According to HSE06 hybrid DFT, a (112̄0) slab of Cd₃MgSTe₃ (P3m1) (6.7 Å thick film) has a calculated smallest direct gap of 2.709 eV.

At the HISS level, a nanosheet of CoCl₃ (C2/m) (3 monolayers) shows a calculated smallest direct gap of 4.081 eV.

At the HISS+SOC level, a (0 0 1) slab of CdLiBO₃ (P1̄) (11.0 Å thick film) shows a calculated smallest direct gap of 5.528 eV.

According to HSE06 hybrid DFT, a (112̄0) slab of ordered GaP₀.₄Sb₀.₆ (R3m) (4.1 Å thick film) has a calculated smallest direct gap of 2.203 eV. In the lab, GaP0.4Sb0.6 (alloy, zinc blende, F-43m) shows a band gap of 1.04 eV (film, 300 K, spectroscopic ellipsometry).

At the r2SCAN+rVV10 level, SrTeO₄ (P2/c) shows a calculated smallest direct gap of 2.620 eV.

At the r2SCAN+D3(BJ) level, Pt₂SnS₂Se₄ (C2/m) shows a calculated smallest direct gap of 1.207 eV.

According to N12-SX, a nanosheet of AlGaSeS (P3m1) (4 monolayers) has a calculated smallest direct gap of 1.926 eV.

At the HSE06 hybrid DFT level, the (100) surface of Al2O3 (Cmc21) (19.4 Å film) shows a calculated smallest direct gap of 3.468 eV. Measurements on bulk Al2O3 (α, R-3c) find a band gap of 8.7 eV (single crystal).

According to DFT (PBEsol), the (110) surface of Lu2Zr2O7 (C2/m) (10.9 Å film) has a calculated smallest direct gap of 3.500 eV.

At the HISS level, the (11-20) surface of BaCdOS (P63mc) (6.3 Å film) shows a calculated smallest direct gap of 3.582 eV.

According to BEEF-vdW, a (1 0 0) slab of Ga₄InAsSb₄ (Imm2) (4.3 Å thick film) has a calculated smallest direct gap of 1.380 eV.

At the r2SCAN meta-GGA level, a (1 1 0) slab of Y₈C₄Bi (C2/m) (6.9 Å thick film) (remark: doubtful: the gap is so narrow that the bands may be crossed or inverted) shows a calculated smallest direct gap of 0.092 eV.

At the HSE06+D3(BJ) level, ordered WS₁.₅Te₀.₅ (C2/m) shows a calculated smallest direct gap of 1.831 eV and a hole mass (harmonic mean over directions) of 0.731 m_e.

At the HSE06 hybrid DFT level, a (1 0 0) slab of BiMgBaH (P4/nmm) (4.7 Å thick film) shows a calculated smallest direct gap of 1.613 eV.

According to r2SCAN meta-GGA, a (0 0 1) slab of ordered Sn₀.₅Ge₀.₅O₂ (C2/m) (14.8 Å thick film) has a calculated smallest direct gap of 3.050 eV.

According to HSE06 hybrid DFT, Ag₂BaSiSe₂Te₂ (C2) has a calculated smallest direct gap of 1.219 eV and a hole mass (harmonic mean over directions) of 0.359 m_e.

According to HSE06 hybrid DFT, the (100) surface of Hg4ZnS5 (I-4m2) (8.1 Å film) has a calculated smallest direct gap of 1.752 eV.

At the HISS+SOC level, a (1 0 1) slab of PtTe (P4₂/mmc) (13.6 Å thick film) shows a calculated smallest direct gap of 1.186 eV.

According to DFT (PBEsol), a (0001) slab of AcAt₃ (P6₃/m) (9.8 Å thick film) has a calculated smallest direct gap of 2.680 eV.

According to vdW-DF3-opt1, the (11-20) surface of InGa2N2As (P3m1) (7.1 Å film) has a calculated smallest direct gap of 0.515 eV.

At the DFT-LDA level, ScI₃ (R3̄) shows a calculated smallest direct gap of 2.188 eV.

At the HSEsol level, a (1 0 0) slab of Nb₂BaO₆ (Pbam) (6.1 Å thick film) shows a calculated smallest direct gap of 4.521 eV. As measured, bulk Nb2BaO6 (C2221) has a band gap of 3.77 eV (powder, diffuse reflectance).

At the HISS+SOC level, a nanosheet of TlCaBr₃ (P2₁/m) (1-layer) shows a calculated smallest direct gap of 4.792 eV and a hole mass (harmonic mean over directions) of 4.564 m_e.

According to HSEsol, a (110) film of Al2Se3 (about 7 Å thick, with S for the outermost Se) has a calculated smallest direct gap of 3.369 eV.

At the HSE06 hybrid DFT level, a (1 0 0) slab of PbS₂ (Pnnm) (10.8 Å thick film) shows a calculated smallest direct gap of 1.208 eV.

According to SG4, the (11-20) surface of RaGaAs (P3m1) (10.9 Å film) (remark: doubtful: the gap is so narrow that the bands may be crossed or inverted) has a calculated smallest direct gap of 0.464 eV.

At the HSE06 hybrid DFT level, TiGeO₄ (I4̄m2) shows a calculated smallest direct gap of 4.342 eV.

At the r2SCAN meta-GGA level, a (1 0 0) slab of Zn₂Hg₂MgTe₅ (I4̄m2) (8.9 Å thick film) shows a calculated smallest direct gap of 1.308 eV.

According to rVV10, a nanosheet of Sn₂HfSe₆ (R3̄) (2 monolayers) has a calculated smallest direct gap of 0.370 eV.

According to HISS, As₂S₂Se (P2₁/c) has a calculated smallest direct gap of 2.329 eV and a hole mass (harmonic mean over directions) of 0.828 m_e.

At the r2SCAN+SOC level, a (112̄0) slab of ZnAuLaAs₂ (P3m1) (8.6 Å thick film) shows a calculated smallest direct gap of 0.859 eV.

At the DFT-LDA level, a (112̄0) slab of CdTlAsBr₆ (P312) (13.9 Å thick film) shows a calculated smallest direct gap of 2.879 eV.